Relaxed structures from a DFT study of interstitial Cu in MoO3 (Pnma)

They can include metastable forms and reference structures, such as a clean host or a free molecule. Learned potentials proposed many of the starting structures, and made any amorphous part.

A periodic cell (CuMo32O96, charge +2, net moment 1 μB), relaxed in DD-RSH-CAM with forces of up to 0.17 eV/Å left:
129
Lattice="0 7.3568 -7.8071 0 -7.3568 -7.8071 -13.7642 0 0" pbc="T T T"
Mo -5.676 0.92 -13.84
O -3.98 0.921 -13.771
O -1.109 -0.914 -13.733
O -6.09 -0.92 -13.63
O -12.491 0.92 -13.591
O -7.829 0.919 -13.601
O -9.977 -0.931 -13.517
Mo -8.36 -0.946 -13.314
Mo -1.328 -0.92 -12.049
Mo -1.328 2.76 -12.049
O -2.952 -0.918 -11.869
O -2.952 2.76 -11.869
O -5.724 -2.774 -11.783
O -5.752 0.92 -11.774
O -0.829 -2.767 -11.741
O -12.836 -0.923 -11.68
O -0.825 0.92 -11.724
O -12.836 2.762 -11.679
O -10.711 -2.765 -11.572
O -8.161 -0.937 -11.627
O -10.715 0.919 -11.563
O -8.161 2.776 -11.627
Mo -12.329 -2.758 -11.367
Mo -12.334 0.92 -11.36
Mo -5.547 -2.753 -10.094
Mo -5.515 0.92 -10.063
Mo -5.546 4.593 -10.094
O -3.931 -2.817 -9.88
O -3.896 0.92 -9.918
O -3.931 4.658 -9.879
O -6.1 -4.617 -9.805
O -1.104 -4.594 -9.831
O -6.018 -0.92 -9.782
O -1.159 -0.928 -9.836
O -6.018 2.76 -9.781
O -1.159 2.769 -9.836
O -12.509 -2.765 -9.673
O -7.817 -2.752 -9.731
O -12.52 0.919 -9.67
O -7.809 0.92 -9.75
O -12.509 4.605 -9.673
O -7.817 4.592 -9.731
O -9.944 -4.605 -9.631
O -9.954 -0.905 -9.602
O -9.954 2.744 -9.602
Mo -8.33 -4.566 -9.414
Mo -8.335 -0.905 -9.423
Mo -8.335 2.744 -9.423
Mo -1.194 -4.562 -8.154
Mo -1.359 -0.903 -8.151
Mo -1.359 2.743 -8.151
Mo -1.194 6.402 -8.154
O -2.98 -0.932 -7.97
O -2.98 2.773 -7.969
Cu -3.718 -6.435 -7.911
O -0.751 -6.436 -7.852
O -2.857 -4.697 -7.892
O -5.741 -2.806 -7.879
O -5.724 0.92 -7.949
O -5.741 4.647 -7.879
O -2.857 6.54 -7.892
O -5.803 -6.437 -7.758
O -12.838 -4.587 -7.783
O -0.818 -2.76 -7.837
O -12.833 -0.914 -7.793
O -0.862 0.92 -7.841
O -12.834 2.754 -7.793
O -0.819 4.601 -7.837
O -12.839 6.426 -7.782
O -10.685 -6.438 -7.679
O -8.151 -4.603 -7.724
O -10.674 -2.742 -7.665
O -8.125 -0.911 -7.735
O -10.693 0.919 -7.656
O -8.125 2.75 -7.735
O -10.674 4.58 -7.665
O -8.151 6.442 -7.723
Mo -12.304 -6.437 -7.468
Mo -12.293 -2.724 -7.474
Mo -12.313 0.92 -7.477
Mo -12.294 4.564 -7.474
Mo -5.543 0.92 -6.256
Mo -5.552 -2.751 -6.188
Mo -5.552 4.591 -6.188
O -3.934 -2.782 -5.997
O -1.175 -0.928 -5.969
O -3.928 0.92 -6.039
O -1.175 2.769 -5.969
O -3.933 4.622 -5.997
O -1.108 -4.602 -5.926
O -6.034 -0.913 -5.91
O -6.034 2.753 -5.91
O -6.091 -4.596 -5.823
O -12.499 -2.749 -5.79
O -7.827 -2.75 -5.832
O -12.524 0.92 -5.791
O -7.783 0.92 -5.846
O -12.499 4.588 -5.79
O -7.827 4.589 -5.832
O -9.977 -4.587 -5.709
O -9.945 -0.899 -5.717
O -9.944 2.738 -5.717
Mo -8.36 -4.571 -5.507
Mo -8.328 -0.91 -5.524
Mo -8.327 2.749 -5.524
Mo -1.318 -0.918 -4.276
Mo -1.318 2.759 -4.276
O -5.724 -2.743 -3.976
O -2.931 -0.887 -4.016
O -5.697 0.92 -4.043
O -2.931 2.729 -4.016
O -0.829 -2.749 -3.933
O -12.845 -0.921 -3.886
O -0.813 0.92 -3.948
O -12.845 2.76 -3.886
O -10.711 -2.754 -3.764
O -8.13 -0.901 -3.832
O -10.71 0.919 -3.787
O -8.13 2.74 -3.832
Mo -12.329 -2.759 -3.56
Mo -12.327 0.92 -3.573
Mo -5.721 0.92 -2.378
O -6.1 -0.9 -1.998
O -1.103 -0.922 -2.024
O -4.067 0.921 -1.959
O -12.497 0.919 -1.879
O -7.758 0.92 -1.926
O -9.944 -0.913 -1.823
Mo -8.33 -0.951 -1.607

A periodic cell (CuMo32O96, charge +2, atomic moments summing to 1 μB), relaxed in r2SCAN+rVV10 with forces of up to 0.16 eV/Å left:
129
Lattice="0 7.3568 -7.8071 0 -7.3568 -7.8071 -13.7642 0 0" pbc="T T T"
Mo -5.626 0.92 -13.801
O -3.886 0.922 -13.782
O -1.131 -0.913 -13.736
O -6.047 -0.929 -13.615
O -12.471 0.922 -13.585
O -7.849 0.92 -13.627
O -10.066 -0.93 -13.51
Mo -8.412 -0.945 -13.349
Mo -1.398 -0.919 -12.02
Mo -1.398 2.759 -12.02
O -3.061 -0.911 -11.882
O -3.061 2.751 -11.88
O -5.695 -2.779 -11.789
O -5.721 0.921 -11.781
O -0.881 -2.766 -11.718
O -12.809 -0.923 -11.705
O -0.871 0.92 -11.699
O -12.809 2.761 -11.701
O -10.621 -2.762 -11.564
O -8.168 -0.936 -11.628
O -10.624 0.919 -11.556
O -8.168 2.776 -11.628
Mo -12.278 -2.759 -11.398
Mo -12.282 0.919 -11.391
Mo -5.475 -2.758 -10.066
Mo -5.474 4.599 -10.064
Mo -5.445 0.92 -10.025
O -3.822 -2.819 -9.89
O -3.79 0.92 -9.921
O -3.822 4.661 -9.886
O -6.064 -4.611 -9.774
O -1.131 -4.597 -9.843
O -7.849 -2.752 -9.752
O -5.969 -0.92 -9.767
O -1.187 -0.93 -9.841
O -7.83 0.92 -9.777
O -5.967 2.76 -9.761
O -1.187 2.77 -9.841
O -7.85 4.59 -9.752
O -12.496 -2.761 -9.67
O -12.509 0.917 -9.668
O -12.496 4.605 -9.67
O -10.043 -4.598 -9.619
O -10.042 -0.901 -9.598
O -10.042 2.739 -9.598
Mo -8.387 -0.905 -9.454
Mo -8.387 2.744 -9.454
Mo -8.391 -4.567 -9.446
Mo -1.244 -4.568 -8.126
Mo -1.426 -0.906 -8.122
Mo -1.426 2.746 -8.123
Mo -1.244 6.408 -8.126
O -3.085 -0.931 -7.976
O -3.085 2.77 -7.977
Cu -3.742 -6.435 -7.917
O -2.945 -4.68 -7.892
O -5.711 -2.798 -7.886
O -5.698 0.917 -7.949
O -5.712 4.643 -7.887
O -2.945 6.523 -7.893
O -5.785 -6.437 -7.78
O -0.776 -6.436 -7.819
O -12.803 -4.586 -7.805
O -0.855 -2.752 -7.811
O -12.805 -0.914 -7.811
O -0.905 0.921 -7.821
O -12.805 2.753 -7.815
O -0.856 4.592 -7.81
O -12.803 6.425 -7.801
O -10.587 -6.436 -7.668
O -8.168 -4.606 -7.721
O -10.584 -2.737 -7.656
O -8.135 -0.906 -7.732
O -8.134 2.746 -7.732
O -10.584 4.575 -7.657
O -8.168 6.447 -7.722
O -10.606 0.92 -7.649
Mo -12.243 -6.437 -7.495
Mo -12.24 -2.726 -7.5
Mo -12.263 0.919 -7.502
Mo -12.241 4.564 -7.501
Mo -5.48 -2.749 -6.161
Mo -5.471 0.919 -6.222
Mo -5.48 4.589 -6.162
O -3.824 -2.777 -6.008
O -1.205 -0.923 -5.965
O -3.818 0.919 -6.044
O -1.204 2.763 -5.965
O -3.824 4.615 -6.009
O -1.131 -4.605 -5.928
O -7.857 -2.748 -5.859
O -5.987 -0.911 -5.883
O -7.809 0.919 -5.862
O -5.987 2.751 -5.89
O -7.857 4.588 -5.858
O -6.048 -4.587 -5.811
O -12.487 -2.752 -5.782
O -12.512 0.923 -5.782
O -12.487 4.585 -5.782
O -10.066 -4.587 -5.703
O -10.035 -0.898 -5.71
O -10.034 2.736 -5.71
Mo -8.381 -0.91 -5.551
Mo -8.381 2.749 -5.552
Mo -8.413 -4.572 -5.542
Mo -1.394 -0.916 -4.238
Mo -1.394 2.756 -4.238
O -5.693 -2.742 -3.98
O -3.047 -0.878 -4.024
O -5.674 0.924 -4.046
O -3.048 2.721 -4.025
O -0.881 -2.749 -3.91
O -12.817 -0.921 -3.909
O -0.859 0.92 -3.92
O -12.817 2.759 -3.904
O -10.622 -2.753 -3.757
O -8.146 -0.906 -3.824
O -10.621 0.919 -3.775
O -8.146 2.746 -3.825
Mo -12.278 -2.759 -3.591
Mo -12.276 0.919 -3.599
Mo -5.676 0.921 -2.347
O -6.064 -0.905 -1.971
O -1.13 -0.921 -2.035
O -7.795 0.92 -1.952
O -3.969 0.92 -1.983
O -12.481 0.917 -1.87
O -10.043 -0.918 -1.813
Mo -8.391 -0.95 -1.64
